Computed values

PBE+U gives Li2Ni3SbO8 [R-3m] a net moment of 0.21 μB/atom.

DFT (PBE) gives B2 TiCu [Pm-3m] a net moment of 0.37 μB/atom.

DFT (r2SCAN) predicts that Sr2TiFeO6 [Fm-3m] (uniaxial strain ∥ [110]: +3%) (remark: doubtful) has a net moment of 0.40 μB/atom.

As measured, LiFePO4 (Pnma) has a saturation moment per atom of 0.6286 μB (orthorhombic olivine, single crystal, in a saturating field, 5 K, pulsed-field magnetization). DFT (PBEsol) predicts that LiFePO4 [Pnma] (remark: not the ground state) has a net moment of 0.57 μB/atom.

AM05 gives TiAgGa2 [Fm-3m] a net moment of 0.12 μB/atom.

DFT (PBEsol) predicts that PtCoNi6 [R-3m] has a net moment of 0.69 μB/atom.

DFT (PBEsol) predicts that BaTi2Sb2S [P4/mmm] (uniaxial strain ∥ [001]: +0.8%) has a net moment of 0.27 μB/atom.

DFT (r2SCAN) gives Co2NiCu2 [P3m1] (uniaxial strain ∥ [0001]: +1.5%) a net moment of 0.85 μB/atom.